First-principles data

formula, space group, experiment, method, remark, result
GaAl2Te3, #12, -, HSE06, -, theoretical minimum direct energy gap 2.28 eV; density 4.09 g/cm^3; signed distance to the hull of all other phases (positive above) -1 meV/atom
Tl2Cu2SnTe4, #42, -, HSE06, -, theoretical minimum direct energy gap 0.99 eV; density 7.31 g/cm^3; signed distance to the hull of all other phases (positive above) 9 meV/atom
Cd3Te2S, #9, -, r2SCAN, -, theoretical minimum direct energy gap 1.10 eV
CaSnF4, #123, -, HSE06, -, theoretical minimum direct energy gap 5.10 eV; density 4.29 g/cm^3; signed distance to the hull of all other phases (positive above) 82 meV/atom
Au2GaBS4, #82, -, HSE06, -, theoretical minimum direct energy gap 1.78 eV
La2GaN3, #15, -, HSE06, -, theoretical minimum direct energy gap 2.77 eV; theoretical electronic band gap Eg with SOC included 2.62 eV
Gd3YO6, #206, -, HSE06, -, theoretical minimum direct energy gap 5.32 eV; theoretical electronic band gap Eg with SOC included 5.25 eV
SrSn3Te4, R-3m, -, HSE06, -, theoretical minimum direct energy gap 0.77 eV; theoretical electronic band gap Eg with SOC included 0.58 eV
ordered SiTe0.5S0.5, #11, -, r2SCAN, -, theoretical minimum direct energy gap 0.28 eV
chalcopyrite CaGeN2, -, -, HSE06+D3, -, theoretical minimum direct energy gap 4.26 eV; density 4.62 g/cm^3; signed distance to the hull of all other phases (positive above) -149 meV/atom
MgGaF5, C2221, -, r2SCAN0, -, theoretical minimum direct energy gap 10.03 eV; density 4.16 g/cm^3; signed distance to the hull of all other phases (positive above) 21 meV/atom
Ca(N3)2, Fddd, -, r2SCAN+rVV10, -, theoretical minimum direct energy gap 3.91 eV
Ba2TeI2, #166, -, HSE06+D3, -, theoretical minimum direct energy gap 3.70 eV; density 4.78 g/cm^3; signed distance to the hull of all other phases (positive above) 80 meV/atom
Ba5In4Te4S7, Imm2, band gap = 2.13 eV (optical absorption edge), HSE06+D3, -, theoretical minimum direct energy gap 2.15 eV; density 5.17 g/cm^3; signed distance to the hull of all other phases (positive above) 2 meV/atom
ordered Na0.5Li0.5O, #194, -, r2SCANh, -, theoretical minimum direct energy gap 3.36 eV; density 2.59 g/cm^3; signed distance to the hull of all other phases (positive above) -24 meV/atom
Rb2As3, #69, -, HSE06, -, theoretical minimum direct energy gap 0.94 eV
Y2Mo4O15, #14, -, HSE06, -, theoretical minimum direct energy gap 4.86 eV
BaAl2Sb2O7, #155, -, HSE06, -, theoretical minimum direct energy gap 4.73 eV
Mg2InSbN4, #31, -, HSE06, -, theoretical minimum direct energy gap 2.29 eV; theoretical electronic band gap Eg with SOC included 2.29 eV; density 5.12 g/cm^3; signed distance to the hull of all other phases (positive above) 84 meV/atom
zinc-blende calcium selenide, -, "CaSe (Fm-3m): smallest direct gap = 4.9 eV (at an unstated temperature), band gap = 3.85 eV", HSE06, -, theoretical minimum direct energy gap 4.22 eV; theoretical electronic band gap Eg with SOC included 4.03 eV
Sr2O(CN2), Ibam, -, HSE06, -, theoretical minimum direct energy gap 4.62 eV
Pb3TiO5, #4, -, HSEsol, -, theoretical minimum direct energy gap 3.72 eV; density 7.89 g/cm^3; signed distance to the hull of all other phases (positive above) 41 meV/atom
gray selenium, -, smallest direct gap = 1.95 eV (at an unstated temperature), r2SCAN+rVV10, -, theoretical minimum direct energy gap 1.22 eV
vacancy-ordered double perovskite rubidium hafnium chloride, #225, -, HSE06, -, theoretical minimum direct energy gap 5.42 eV; theoretical electronic band gap Eg with SOC included 5.32 eV
Al2Te2Se, #44, -, HSE06, -, theoretical minimum direct energy gap 2.70 eV
ZnGeAsP, #24, -, r2SCANh, -, theoretical minimum direct energy gap 1.76 eV; theoretical electronic band gap Eg with SOC included 1.65 eV; density 4.80 g/cm^3; signed distance to the hull of all other phases (positive above) 7 meV/atom
MgTeO4, #14, -, HSE06, -, theoretical minimum direct energy gap 3.30 eV
olivine-type magnesium thioaluminate, -, "optical gap = 4.33 eV (at 13 K, by optical absorption, on a single crystal)", HSE06, -, theoretical minimum direct energy gap 4.06 eV
rhombohedral lanthanum gallate, -, "LaGaO3 (orthorhombic perovskite, Pnma): band gap = 4.4 eV; LaGaO3 (perovskite, Pnma): density = 7.208 g/cm³ (from unit-cell volume)", r2SCANh, -, theoretical minimum direct energy gap 5.58 eV; density 7.28 g/cm^3; signed distance to the hull of all other phases (positive above) -18 meV/atom
NaGeBO4, #82, -, HSE06, -, theoretical minimum direct energy gap 6.89 eV; theoretical electronic band gap Eg with SOC included 6.53 eV
SmMnSbO, P4/nmm, -, HSE06, 4f levels left out, theoretical minimum direct energy gap 1.45 eV
SrTa4O11, #182, -, HSE06, -, theoretical minimum direct energy gap 5.23 eV; density 7.85 g/cm^3; signed distance to the hull of all other phases (positive above) -17 meV/atom